Calculated properties

compound & symmetry & system & method & calculated band-gap energy [eV] & experiment \\
\hline
Ge2S4F & Cmcm & - & r2SCAN+rVV10 & 0.00 & - \\
CaCuSF & P4/nmm & - & DFT-HSE06 & 2.90 & - \\
CsBaAs & F-43m & - & DFT-HSE06 & 1.28 & - \\
GeRuO3 & R-3 & - & DFT-r2SCAN & 0.36 & - \\
Mn2SiO4 & Fddd & - & r2SCAN+U+rVV10 & 2.59 & - \\
TcClF3 & P21 & - & r2SCAN+rVV10 & 2.01 & - \\
Bi2SnO4 & P2_1 & - & r2SCAN+rVV10 & 2.19 & - \\
BiInTe3 & R-3m & - & r2SCAN+rVV10 & 0.00 & - \\
Ag3B7O13Cl & F-43c & - & DFT-HSE06 & 1.82 & - \\
La5Ni2As & Pna2_1 & - & DFT-r2SCAN & 0.00 & - \\
YGe3N3 & P2_1/c & - & DFT-r2SCAN & 0.00 & - \\
Sr3WTe5 & I-4 & - & DFT-r2SCAN & 0.93 & - \\
Sn2MoO4 & Pbcn & - & r2SCAN+rVV10 & 0.36 & - \\
Sn2SbO6 & C2/c & - & r2SCAN+rVV10 & 0.00 & - \\
NaMn6O8(PO4) & I4_1/acd & - & DFT-HSE06 & 2.48 & - \\
Ba2GeTe2Se2 & P2_1/m & - & r2SCAN+rVV10 & 1.09 & - \\
MoO2F & P4/mmm & - & DFT-HSE06 & 0.00 & - \\
AcAgOSe & P4/nmm & - & DFT-HSE06 & 1.95 & - \\
Ba2NiAlN3 & Pca21 & - & DFT-r2SCAN & 0.99 & - \\
Li2Be4SiP2 & I4/mmm & - & DFT-HSE06 & 0.80 & - \\
Ca2FeGeO6 & P2_1/c & - & DFT-HSE06 & 1.53 & - \\
Ba5(BO3)3Cl & C222_1 & - & DD-RSH-CAM with spin-orbit coupling & 7.34 & - \\
NaAl(CO3)(OH)2 & Imma & - & DFT-HSE06 & 7.06 & - \\
ScRu3Au & P2/c & - & DFT-r2SCAN & 0.00 & - \\
Zn3V2O8 & Cmce & - & DFT-HSE06 & 4.33 & band gap 2.96 eV (powder, UV-vis absorption edge with integrating sphere) \\
Rb2PdCr2Te4 & Fmmm & - & DFT-HSE06 & 1.21 & - \\
MgSb2S4 & C2/m & - & r2SCAN+rVV10 & 1.48 & - \\
SiAs9 & C2/m & start: HSE06 & GW (G₀W₀@HSE06) & 2.56 & - \\
BaAgCl4 & Cmc2_1 & - & r2SCAN+rVV10 & 0.00 & - \\
Zn11Ga2O14 & P2/m & spin-unpolarized & r2SCAN+U & 1.33 & - \\
La2FeTiSiN3 & P4/nmm & spin-unpolarized & DFT-r2SCAN & 0.00 & - \\
antifluorite Rb2Te & Fm-3m & - & DFT-HSE06 & 2.71 & Rb2Te (phase not stated): band gap 3.3 eV \\